Simulation summary

As measured, Ca3WO6 (P21/c) has a = 5.54, b = 5.79 Å (powder XRD, on the paper's own axes). According to hybrid DFT (HSE06), double perovskite Ca₃WO₆ (pressurized to 4.5 GPa) has an a-axis lattice constant of 5.483 Å, a unit-cell edge length b of 5.770 Å, a cell parameter along the c axis of 9.605 Å, a mass density of 5.304 g cm⁻³, an average nearest-neighbor distance of 2.023 Å and a shortest center-to-vertex distance in the O coordination polyhedron of 1.905 Å. In the lab, CuSbS2 (Pnma) shows a = 6.018, b = 3.796, c = 14.495 Å (diffraction, on the paper's own axes) and a density of 5.01 g/cm³ (chalcostibite, calculated from X-ray cell). According to hybrid DFT (HSE06), chalcostibite CuSbS2 (Pnma) has an a-axis lattice constant of 6.058 Å, a unit-cell edge length b of 3.802 Å, a cell parameter along the c axis of 14.56 Å, a mass density of 4.941 g cm⁻³, an average nearest-neighbor distance of 2.349 Å and a shortest center-to-vertex distance in the Sb coordination polyhedron of 2.427 Å. According to DFT (r2SCAN), CoPd₅ (No. 65) (pressurized to 5 GPa) has an a-axis lattice constant of 3.819 Å, a unit-cell edge length b of 11.53 Å, a cell parameter along the c axis of 3.846 Å, a mass density of 11.59 g cm⁻³, an average nearest-neighbor distance of 2.677 Å and a shortest center-to-vertex distance in the Co coordination polyhedron of 2.671 Å. According to DFT-PBEsol, Ti₂FeIr₂PdZnGa (No. 24) (+2.4% uniaxial deformation along [100]) has an a-axis lattice constant of 5.866 Å, a unit-cell edge length b of 5.959 Å, a cell parameter along the c axis of 12.49 Å, a mass density of 11.83 g cm⁻³, an average nearest-neighbor distance of 2.581 Å and a shortest center-to-vertex distance in the Zn coordination polyhedron of 2.592 Å. According to rVV10, V₂O₅ (No. 2) (remark: doubtful) has an a-axis lattice constant of 4.282 Å and a cell parameter along the c axis of 6.724 Å. When unstrained Pd2In3 (D5_13, P-3m1) is measured, a = 4.52, c = 5.49 Å. At the DFT (r2SCAN) level, Pd₂In₃ (No. 164) ((0001)-plane biaxial strain: +1.2%) shows an a-axis lattice constant of 4.615 Å, a cell parameter along the c axis of 5.525 Å, a mass density of 9.081 g cm⁻³, an average nearest-neighbor distance of 2.754 Å, a shortest center-to-vertex distance in the Pd coordination polyhedron of 2.746 Å and a longest Pd–neighbour distance in the first coordination sphere of 3.125 Å. According to hybrid DFT (HSE06), ThZrTiO₆ (No. 8) (+1.6% uniaxial deformation along [100]) has an a-axis lattice constant of 10.42 Å, a unit-cell edge length b of 3.876 Å, a cell parameter along the c axis of 7.138 Å, a mass density of 6.252 g cm⁻³, an average nearest-neighbor distance of 1.997 Å and a shortest center-to-vertex distance in the Th coordination polyhedron of 2.313 Å. At the DFT-PBEsol level, Mn₃AsCl₂Br (No. 6) shows an a-axis lattice constant of 6.700 Å, a unit-cell edge length b of 3.865 Å, a cell parameter along the c axis of 7.390 Å, a mass density of 3.389 g cm⁻³, an average nearest-neighbor distance of 2.422 Å and a lattice angle β of the conventional cell of 90.12 degrees. According to DFT (r2SCAN), Zr₂N₂Te (No. 164) (+1.5% uniaxial deformation along [11-20]) has an a-axis lattice constant of 3.696 Å, a cell parameter along the c axis of 7.068 Å, a mass density of 6.645 g cm⁻³, an average nearest-neighbor distance of 2.346 Å, a shortest center-to-vertex distance in the Zr coordination polyhedron of 2.157 Å and a longest Zr–neighbour distance in the first coordination sphere of 2.186 Å. At the DFT (r2SCAN) level, Mg₂MoInO₆ (No. 146) shows an a-axis lattice constant of 5.221 Å, a cell parameter along the c axis of 14.08 Å, a mass density of 5.327 g cm⁻³, an average nearest-neighbor distance of 1.989 Å, a shortest center-to-vertex distance in the Mg coordination polyhedron of 2.005 Å and a longest Mg–neighbour distance in the first coordination sphere of 2.192 Å. At the hybrid DFT (HSE06) level, Mg2ZnHgSSe3 (Pm) (at 4 GPa) shows an a-axis lattice constant of 6.615 Å, a unit-cell edge length b of 4.061 Å, a cell parameter along the c axis of 7.072 Å, a mass density of 5.101 g cm⁻³, an average nearest-neighbor distance of 2.426 Å and a shortest center-to-vertex distance in the S coordination polyhedron of 2.398 Å. According to DFT (r2SCAN), V₂MoAl (No. 131) (-1% uniaxial deformation along [110]) has an a-axis lattice constant of 4.801 Å, a cell parameter along the c axis of 4.931 Å, a mass density of 6.570 g cm⁻³, an average nearest-neighbor distance of 2.476 Å, a shortest center-to-vertex distance in the Mo coordination polyhedron of 2.465 Å and a longest Mo–neighbour distance in the first coordination sphere of 2.980 Å. At the DFT (r2SCAN) level, Y₂NiZn (No. 11) (+0.8% uniaxial deformation along [001]) shows an a-axis lattice constant of 5.810 Å, a unit-cell edge length b of 4.383 Å, a cell parameter along the c axis of 7.364 Å, a mass density of 5.797 g cm⁻³, an average nearest-neighbor distance of 2.754 Å and a shortest center-to-vertex distance in the Y coordination polyhedron of 2.770 Å. According to r²SCAN+D3(BJ), C₁₈H₁₄O₂Se₂ (No. 2) (pressurized to 2 GPa) has an a-axis lattice constant of 3.658 Å, a unit-cell edge length b of 9.747 Å, a cell parameter along the c axis of 10.29 Å, a mass density of 2.052 g cm⁻³, an average nearest-neighbor distance of 1.172 Å and a shortest center-to-vertex distance in the Se coordination polyhedron of 1.863 Å. At the DFT (r2SCAN) level, BeHgCuS3 (Imm2) shows an a-axis lattice constant of 3.607 Å, a unit-cell edge length b of 3.647 Å, a cell parameter along the c axis of 17.05 Å, a mass density of 5.469 g cm⁻³ and an average nearest-neighbor distance of 2.243 Å. At the r²SCAN+rVV10 level, C₅FeS₅ (No. 15) (pressurized to 4 GPa) shows an a-axis lattice constant of 11.93 Å, a unit-cell edge length b of 6.956 Å, a cell parameter along the c axis of 10.41 Å, a mass density of 2.338 g cm⁻³, an average nearest-neighbor distance of 1.559 Å and a shortest center-to-vertex distance in the Fe coordination polyhedron of 1.755 Å. According to DFT-PBEsol, LaIrCoO6 (P312) (at 8 GPa) has an a-axis lattice constant of 5.000 Å, a cell parameter along the c axis of 4.955 Å, a mass density of 7.523 g cm⁻³, an average nearest-neighbor distance of 1.913 Å, a shortest center-to-vertex distance in the Ir coordination polyhedron of 1.930 Å and a longest Ir–neighbour distance in the first coordination sphere of 1.930 Å. Experimentally, K2PtBr6 (Fm-3m) has a density of 4.54 g/cm³. According to DFT-PBEsol, K₂PtBr₆ (No. 128) has an a-axis lattice constant of 7.048 Å, a cell parameter along the c axis of 10.74 Å, a mass density of 4.687 g cm⁻³, an average nearest-neighbor distance of 2.677 Å, a shortest center-to-vertex distance in the Br coordination polyhedron of 2.473 Å and a longest Br–neighbour distance in the first coordination sphere of 2.475 Å. According to DFT (r2SCAN), Hf₂MnS₄ (No. 12) has an a-axis lattice constant of 13.59 Å, a unit-cell edge length b of 3.568 Å, a cell parameter along the c axis of 6.178 Å, a mass density of 6.706 g cm⁻³, an average nearest-neighbor distance of 2.534 Å and a lattice angle β of the conventional cell of 116.7 degrees. At the DFT-PBEsol level, Co₂Pd₂Ni (No. 107) shows an a-axis lattice constant of 2.609 Å, a cell parameter along the c axis of 17.85 Å, a mass density of 10.64 g cm⁻³ and an average nearest-neighbor distance of 2.496 Å. According to DFT (r2SCAN), Ba₂CoCuN₂ (No. 47) has an a-axis lattice constant of 3.641 Å, a unit-cell edge length b of 3.797 Å, a cell parameter along the c axis of 8.354 Å, a mass density of 6.112 g cm⁻³ and an average nearest-neighbor distance of 2.165 Å. According to DFT (r2SCAN), SnGeSi₈ (No. 44) has an a-axis lattice constant of 3.936 Å, a unit-cell edge length b of 3.936 Å, a cell parameter along the c axis of 27.91 Å, a mass density of 3.195 g cm⁻³ and an average nearest-neighbor distance of 2.392 Å. According to DFT (r2SCAN), Pt₂CoNiAl₆ (No. 6) ((001)-plane biaxial strain: +3%) has an a-axis lattice constant of 5.206 Å, a unit-cell edge length b of 4.219 Å, a cell parameter along the c axis of 6.952 Å, a mass density of 7.283 g cm⁻³, an average nearest-neighbor distance of 2.462 Å and a shortest center-to-vertex distance in the Pt coordination polyhedron of 2.514 Å. According to r²SCAN+D3(BJ), Sn₂S₃Se (No. 156) ((0001)-plane biaxial strain: +2%) has an a-axis lattice constant of 3.774 Å, a cell parameter along the c axis of 23.70 Å, a mass density of 4.687 g cm⁻³, an average nearest-neighbor distance of 2.618 Å, a shortest center-to-vertex distance in the S coordination polyhedron of 2.601 Å and a longest S–neighbour distance in the first coordination sphere of 2.606 Å.